{"formula": "AgLaPb2", "sg": "P4/nmm", "xc": "r2SCAN", "density of states within about 0.2 eV of the Fermi level [states/eV per atom]": 0.498}
{"formula": "TiMoGe", "sg": "R3m", "xc": "r2SCAN", "density of states within about 0.2 eV of the Fermi level [states/eV per atom]": 0.772, "mean Fermi velocity [10⁵ m/s]": 1.933, "Drude plasma energy (mean over directions) [eV]": 2.185, "Drude plasma energy (in the basal plane) [eV]": 2.299, "Drude plasma energy (along c) [eV]": 1.936, "resistivity times mean free path, ρλ (mean over directions) [10⁻¹⁶ Ω m²]": 23.61}
{"formula": "antifluorite dipotassium telluride", "xc": "PBEsol", "remark": "without LO-TO splitting", "top optical phonon [cm-1]": 112}
{"formula": "CuAu-ordered AlAs2Ga", "case": "+0.8% strain applied along the [001] axis", "xc": "PBEsol", "bulk modulus [GPa]": 70}
{"formula": "zinc-blende gallium(III) phosphide", "case": "at 1.5 GPa", "expt.": "GaP (cubic, F-43m) at ambient pressure: band gap 2.26 eV (300 K)", "xc": "GW (G0W0@PBE)", "theoretical band gap [eV]": 2.2}
{"formula": "fluorite-type PtSn2", "xc": "PBEsol", "electrons' mean free path at 300 K [nm]": 13.50}
{"formula": "InGaN2", "sg": "P3m1", "xc": "PBEsol", "remark": "without LO-TO splitting", "top optical phonon [cm-1]": 646}
{"formula": "CdCl2-type CdBr2", "sg": "R-3m", "case": "+1.5% uniaxial strain along [11-20]", "expt.": "unstrained CdBr2 (R-3m): band gap 4.5 eV", "xc": "PBE+D3(BJ)", "theoretical smallest direct gap [eV]": 2.848}
{"formula": "MgSe3Zn2", "sg": "I-4m2", "xc": "PBEsol", "volume [Å³/atom]": 24}
{"formula": "TaTiW2", "sg": "P4mm", "xc": "PBEsol", "elastic constant C13 [GPa]": 162.2, "elastic constant C33 [GPa]": 293.1, "elastic constant C44 [GPa]": 73.62, "Drude plasma energy (mean over directions) [eV]": 6.745, "Drude plasma energy (in the basal plane) [eV]": 7.123, "Drude plasma energy (along c) [eV]": 5.915}
{"formula": "As2BGa", "sg": "P-4m2", "xc": "r2SCAN", "theoretical smallest direct gap [eV]": 0.921}
{"formula": "Cu2TaTi", "sg": "Fm-3m", "xc": "r²SCAN+SOC", "theoretical band gap [eV]": 0.0}
{"formula": "CaZnO2", "sg": "I41/amd", "xc": "SevenNet-0 (machine-learned potential)", "volume [Å³/atom]": 12}
{"formula": "BiNaSe2", "sg": "R-3m", "case": "using the NaInSe2 cell parameters", "xc": "PBEsol", "theoretical band gap [eV]": 1.2}
{"formula": "Heusler AlCu2Zr", "xc": "PBEsol", "density of states within about 0.2 eV of the Fermi level [states/eV per atom]": 0.312, "mean Fermi velocity [10⁵ m/s]": 7.160, "shear modulus (Hill average) [GPa]": 51.67, "Young's modulus (Hill average) [GPa]": 138.1, "elastic constant C11 [GPa]": 186.1, "elastic constant C12 [GPa]": 118.0}
{"formula": "α-tantalum metal", "expt.": "volume 18.01 Å³/atom (diffraction)", "xc": "PBE", "volume [Å³/atom]": 18}